PET-OMat-S (machine-learned potential) gives ordered Ge0.5Si2.5N4 [Pm] (+2% uniaxial strain along [010]) an atomic volume of 11 A^3/atom.
When unstrained BaTiO3 (Amm2) is measured, the volume is 12.87 Å³/atom (diffraction). PET-MAD-S 1.6+D3(BJ) (machine-learned potential) gives orthorhombic BaTiO3 (-1.6% biaxial strain in the (001) plane) an atomic volume of 13 A^3/atom.
MACE-MPA-0+D3(BJ) (machine-learned potential) gives ZnScAlO4 [R3m] (at 4 GPa) an atomic volume of 11 A^3/atom.
rev-vdW-DF2 gives PbCdSSe [R3m] (+3% biaxial strain in the (0001) plane) an atomic volume of 26 A^3/atom.
rev-vdW-DF2 predicts that ZnCu2SnO4 [P4mm] has an atomic volume of 14 A^3/atom.
PBEsol predicts that ordered Si0.5Ge0.5 [Pmma] (+1% biaxial strain in the (001) plane) has an atomic volume of 22 A^3/atom.
PBE gives CsGeI2Br [Pmmm] (+1% biaxial strain in the (001) plane) an atomic volume of 42 A^3/atom.
PBE predicts that PtCu2Al [C2/m] (-2% uniaxial strain along [100]) has an atomic volume of 14 A^3/atom.
PBEsol gives TiCo [P-6m2] an atomic volume of 13 A^3/atom.
WC gives SnPb2O6 [C2/m] an atomic volume of 13 A^3/atom.
Experiment gives NiAsSe (P213) at ambient pressure a volume of 16.66 Å³/atom (diffraction). rSCAN gives NiAsSe [P2_13] (at 4 GPa) an atomic volume of 16 A^3/atom.
PBEsol+D3(BJ) gives AuAg2Bi [P-6m2] an atomic volume of 20 A^3/atom.
PET-MAD-S 1.6 (machine-learned potential) gives ZrMoN2 [C2/m] (-0.8% biaxial strain in the (001) plane) an atomic volume of 11 A^3/atom.
PET-OMat-S (machine-learned potential) gives YSc3AlN5 [Cm] an atomic volume of 12 A^3/atom.
In experiments on NiSbS (P213), the volume is 17.41 Å³/atom (diffraction). PBEsol gives NiSbS [P2_13] an atomic volume of 17 A^3/atom.
GFN1-xTB (tight binding) gives Ga3AlP4 [R3m] an atomic volume of 22 A^3/atom.